Simulation summary

LDA predicts that wurtzite gallium(III) arsenide (P63mc, hexagonal) has a calculated lowest direct bandgap of 0.511 eV. As measured, GaAs (zincblende, F-43m) has a band gap of 1.42 eV (298 K).

HSE06@PBE predicts that AlGa2P3 (Cmc21, orthorhombic) (+1.6% equibiaxial strain in (100)) has a calculated lowest direct bandgap of 2.397 eV.

HSE03 gives CuAu-ordered GaAlN2 (P-4m2) a calculated lowest direct bandgap of 3.954 eV.

r²SCAN gives CdMg3Ge2Si2N8 (P1, triclinic) a calculated lowest direct bandgap of 3.305 eV.

WC predicts that a 2D slab of TiHf2S3Se3 (biaxially strained in plane by +2%) has a calculated lowest direct bandgap of 0.760 eV.

TASK gives SnGeS4 (P2/m, monoclinic) (strained +2.25% in shear between [010] and [001]) a calculated lowest direct bandgap of 1.691 eV.

PBEsol predicts that wurtzite InP (P63mc) has a calculated lowest direct bandgap of 0.635 eV. As measured, InP (P63mc) has a band gap of 1.42 eV (nanostructure, 300 K, photoluminescence).

HSEsol predicts that a 2D slab of bismuth triselenide has a calculated lowest direct bandgap of 1.722 eV.

PBE gives Cd3HgSe4 (P3m1) (remark: doubtful: the gap is so narrow that the bands may be crossed or inverted) a calculated lowest direct bandgap of 0.118 eV.

PBE gives ZnMgGe2O6 (Pmc21, orthorhombic) a calculated lowest direct bandgap of 2.278 eV.

PBEsol gives Al2ScLaO6 (Imm2, orthorhombic) (at a pressure of 3 GPa) a calculated lowest direct bandgap of 3.700 eV.

PBEsol gives beta-silver orthovanadate a calculated lowest direct bandgap of 0.604 eV.